Computed values

Compound  Space group  Case  Method  Remark  Result  measured
Al2Se3  Cc  -  SOGGA  -  volume per atom 24.1 Å3/atom  volume 24.63 Å³/atom (diffraction)
orthorhombic intermetallic TiIrCu  Cmcm  -  PBEsol  without LO-TO splitting  highest Γ-point phonon frequency 288 cm-1  -
CuAuSn  I4/mmm  -  LDA  -  DOS within ~0.2 eV of EF 0.278 states/eV per atom  -
rhombohedral strontium magnesium selenide Sr₄MgSe₅  R3̄m  in the unit cell of Ca₄MgSe₅  HSE12  -  calculated minimum direct band gap 3.729 eV  -
orthorhombic intermetallic AlNb₅  Cmmm  under 7.5 GPa  r2SCAN  -  lowest ω_opt(Γ) (< 0 if imaginary) 114.0 cm-1  -
tetragonal ruthenium oxide RuO₂  P4₂/mnm  -  HSE12s  -  DOS within ~0.2 eV of EF 0.148 states/eV per atom  -
trigonal InAl₂P₂N  P3m1  -  r2SCAN+SOC  -  calculated minimum direct band gap 0.354 eV  -
chalcopyrite LiInTe₂  -  +1.6% (110) biaxial strain  r2SCAN+D3(BJ)  -  static εr 9.1  unstrained LiInTe2 (tetragonal, I-42d): static permittivity 7.9
LaCu2Ni3  P6/mmm  -  PBEsol  -  heat of formation -0.24 eV atom⁻¹  formation enthalpy -128.3 kJ/mol (298 K)
GaSbSSe3  P1  -  PBE0  without LO-TO splitting  highest Γ-point phonon frequency 364 cm-1  -
Ba2AgAu4As3  P-4m2  on the lattice of Ba2AgAu4Sb3  PBEsol  -  DOS within ~0.2 eV of EF 0.350 states/eV per atom  -
hexagonal intermetallic Ti₃Hf  P6₃/mmc  -  MS-PBEl  -  DOS within ~0.4 eV of EF 1.151 states/eV per atom  -
tetragonal gallium aluminum nitride Ga₄AlN₅  I4̄m2  under 2 GPa  PET-OMat-S+D3(BJ) (machine-learned potential)  -  volume per atom 11.2 Å3/atom  -
tetragonal intermetallic V₄IrAu  P4/mmm  -  PET-OMat-S (machine-learned potential)  -  lowest ω_opt(Γ) (< 0 if imaginary) 64.31 cm-1  -
trigonal intermetallic NiCu₃Ag₂  P3̄m1  uniaxially strained by +2% along [0001]  PBEsol  -  DOS within ~0.2 eV of EF 0.469 states/eV per atom; strain energy Es 3.074 meV per atom; stress along the uniaxial loading direction (positive for tension) 3.420 GPa  -
trigonal hafnium oxide Hf₂O  P3̄m1  -  HSE06  -  DOS within ~0.2 eV of EF 0.186 states/eV per atom; mean magnitude of the group velocity on the Fermi surface 7.894 10⁵ m/s  -
monoclinic Cd₃PClI₂  Pm  -  MACE-MPA-0 (machine-learned potential)  without LO-TO splitting  highest Γ-point phonon frequency 319 cm-1  -
YTiInGa  F-43m  -  MACE-MPA-0 (machine-learned potential)  not the ground state  heat of formation -0.26 eV atom⁻¹  -
wurtz-kesterite Cu₂ZnSiS₄  -  -  HSE06  -  calculated minimum direct band gap 3.051 eV  Cu2ZnSiS4 (wurtz-stannite, Pmn21): smallest direct gap 3.48 eV (single crystal, E parallel to c, extrapolated to 0 K, piezoreflectance)
AgCuAsO4  I-4  -  HSE06  doubtful: it relaxed to a cell whose proportions differ from the given one's by over 8%  lowest ω_opt(Γ) (< 0 if imaginary) 65.64 cm-1  -
tetragonal intermetallic Ta₂WMo  P4/mmm  -  EAM (force field)  -  bulk elastic modulus 229 GPa  -
tetragonal Cu₂MgGeSe₄  I4̄  -  LDA  -  volume per atom 21.6 Å3/atom  -
chalcopyrite CuGaTe2  I-42d  +3% uniaxial strain along [100]  r2SCAN  -  strain energy Es 3.833 meV per atom; stress along the uniaxial loading direction (positive for tension) 1.540 GPa  -
VNi2Si2  I4/mmm  -  BLYP  -  total magnetic moment per atom 0.21 Bohr magnetons per atom  -